Calculated properties

TiZrO4 (Cmmm); HSE06 (remark: doubtful: the step to a band edge, which was taken from another method's bands, may not hold here); calculated VBM–CBM gap 3.58 eV [measured: TiZrO4 (alloy, Pbcn): band gap = 3.65 eV (diffuse reflectance at room temperature)]
B3 AlP, on the lattice of GaP; HSE06@PBE; calculated VBM–CBM gap 2.35 eV [measured: unstrained AlP (F-43m): band gap = 2.5 eV (300 K)]
Nb3TaN4 (R-3m); revPBE; calculated VBM–CBM gap 0.00 eV
GaAl2N3 (P63mc); LDA; calculated VBM–CBM gap 3.39 eV [measured: GaAl2N3 (alloy, P63mc): band gap = 4.87 eV (film, optical transmittance and reflectance)]
W3Ta (Ama2), +2.25% uniaxial strain along [001]; PBEsol; calculated VBM–CBM gap 0.00 eV
Mn2MgSe3 (Cmcm), +3% biaxial strain in the (001) plane, other dimensions held; PBEsol; calculated VBM–CBM gap 0.97 eV
rutile NiF2; HSEsol; calculated VBM–CBM gap 5.73 eV [measured: band gap = 9.0 eV]
Ge4SSeTe2 (Pm); HSE06@PBE; calculated VBM–CBM gap 1.14 eV
Hf4Sn2SiGeO16 (P-4m2), -0.8% uniaxial strain along [110]; PBEsol; calculated VBM–CBM gap 3.21 eV
hexagonal diamond Si, +1.5% biaxial strain in the (0001) plane; GW (G₀W₀@LDA); calculated VBM–CBM gap 0.97 eV [measured: unstrained Si (4-layer polytype, P63/mmc): band gap = 1.2 eV (optical transmission)]
AlScN2 (P3m1), +3% biaxial strain in the (0001) plane; GW (G₀W₀@LDA); calculated VBM–CBM gap 3.63 eV
Co3PdB2 (Fmm2); WC; calculated VBM–CBM gap 0.00 eV